| Compound | Space group | System | lab value | Method | Remark | Result |
|---|---|---|---|---|---|---|
| TiVMoN3 | P3m1, #156 | - | - | SevenNet-0 (machine-learned potential) | without LO-TO splitting | maximum zone-center phonon frequency (no LO-TO splitting) 586 cm-1 |
| Li2MnNb3O8 | R3m, #160 | - | - | PBE | - | total magnetic moment per atom 0.1 μB/atom |
| sulvanite-type Cu3NbS4 | - | +2% uniaxial strain along [001] | unstrained Cu3NbS4 (P-43m): volume = 20.80 Å³/atom (294 K, diffraction) | PBEsol | - | mean atomic volume 20 Å³ per atom |
| Ba2NbZrO6 | P4/mmm | - | - | MACE-MPA-0 (machine-learned potential) | - | mean atomic volume 15 Å³ per atom |
| TaN | P63/mmc | - | - | r2SCAN | - | average DOS within approximately ±0.2 eV of the Fermi level 0.145 states/eV per atom |
| SrZrGaSb | Amm2, #38 | -1% uniaxial strain along [100] | - | SevenNet-0 (machine-learned potential) | doubtful: it relaxed to a cell whose proportions differ from the given one's by over 8% | mean atomic volume 28 Å³ per atom |
| In2GaSbAs2 | Imm2, #44 | - | - | SevenNet-0 (machine-learned potential) | - | lowest q = 0 optical phonon frequency ν_opt (minus sign if imaginary) 56.91 cm-1 |
| L10 PtFe | - | - | volume = 13.80 Å³/atom (diffraction) | PBEsol | not the ground state | mean atomic volume 13 Å³ per atom |
| PbSiO3 | Cmcm | - | PbSiO3 (P2/c): volume = 14.79 Å³/atom (diffraction) | PBE+D3(BJ) | - | mean atomic volume 11 Å³ per atom |
| In6TeSSe4 | - | sheet | - | r2SCAN | doubtful | electron affinity (EA) 4.2 eV |
| Ni4AgCuSn2 | P4/mmm, #123 | - | - | LDA | - | average DOS within approximately ±0.2 eV of the Fermi level 0.612 states/eV per atom |
| rhombohedral KIO3 | R3m | started as R3m | KIO3 (P1): density = 3.9 g/cm³ (293 to 298 K) | r2SCAN | - | density 4.028 g/cc; unit-cell edge length a 6.233 Å |
| TiTaNb2N4 | P3m1 | -3% biaxial strain in the (0001) plane | - | r2SCAN+D3(BJ) | - | mean atomic volume 10 Å³ per atom |
| 6H-Ba3Cr2MoO9 | - | - | - | r2SCAN | - | total magnetic moment per atom 0.0 μB/atom |
| SnHgS2 | P4/mmm, #123 | - | - | MACE-MPA-0 (machine-learned potential) | - | incompressibility 53 GPa |
| KMgWNbO6 | F-43m, #216 | - | - | r2SCAN | - | density 5.862 g/cc; nearest-neighbor distance averaged over all atoms 2.126 Å; unit-cell edge length a 7.906 Å; average Mg-site bond length (12 nearest neighbors) 2.795 Å |
| CaCu5-type SrCu5 | - | -1% biaxial strain in the (0001) plane | - | PBEsol | - | out-of-plane strain ε⊥ for the (0001) orientation 0.855 % |
| ordered Cd0.5Zn0.5Te | R3m, #160 | - | - | PBEsol | - | density 5.786 g/cc; nearest-neighbor distance averaged over all atoms 2.679 Å; unit-cell edge length a 4.435 Å; c 21.89 Å; average Te-site bond length (4 nearest neighbors) 2.725 Å |
| TaSiGe2 | R3m | - | - | PBEsol | - | average DOS within approximately ±0.2 eV of the Fermi level 0.655 states/eV per atom; average vF 2.889 10⁵ m/s |
| TaTi3Si3Ge | Pm, #6 | - | - | r2SCAN+SOC | - | average DOS within approximately ±0.2 eV of the Fermi level 0.541 states/eV per atom |
| PdIrAl4 | P4/mmm, #123 | - | - | PET-OMat-S (machine-learned potential) | - | mean atomic volume 18 Å³ per atom |
| NbSn3S8 | R-3m, #166 | - | - | BLYP | - | lowest q = 0 optical phonon frequency ν_opt (minus sign if imaginary) -85.53 cm-1 |
| Zr2N2O | P21/m, #11 | -1.5% biaxial strain in the (001) plane | - | PBE0@PBE | - | calculated E_gap 2.8 eV |
| CuGaF2Cl2 | P4mm, #99 | - | - | LDA | - | mean atomic volume 17 Å³ per atom |
| Li2ThN2 | P-3, #147 | at 6 GPa | - | PBEsol | - | electron effective mass m* 0.92 m₀ |
| Hf4Ga3Al | Pmmm | - | - | RPBE | - | mean atomic volume 19 Å³ per atom |
| La2YTi3O9 | P4/mmm, #123 | - | - | PBE | - | mean atomic volume 12 Å³ per atom |
| ordered In0.5Ga0.5P | P3m1, #156 | - | In0.5Ga0.5P (alloy, F-43m): band gap = 1.9 eV (298 K, direct, random alloy (disordered Ga/In)) | GW (G0W0@PBE) | - | calculated smallest direct gap 1.389 eV |
| ordered Sn0.2Si0.8C | Imm2, #44 | +1% biaxial strain in the (001) plane | - | PBEsol | - | largest Sn–ligand distance in the first coordination shell 2.161 Å; out-of-plane strain ε⊥ for the (001) orientation -0.764 % |
| B2 FeRh | Pm-3m, #221 | - | Young's modulus = 170 GPa (measured Young's modulus) | PBE | - | average DOS within approximately ±0.2 eV of the Fermi level 0.953 states/eV per atom; average vF 2.948 10⁵ m/s; spin polarization near EF -80.45 %; Hill-averaged shear modulus GH 79.81 GPa; Hill Young's modulus EH 211.0 GPa; elastic stiffness coefficient c11 263.4 GPa |
| Na2ZnGe | Cmcm | - | volume = 23.45 Å³/atom (167 K, diffraction) | SevenNet-0 (machine-learned potential) | - | mean atomic volume 24 Å³ per atom |
| VAsF | Cmmm, #65 | - | - | HSE03 | - | total magnetic moment per atom 0.0 μB/atom |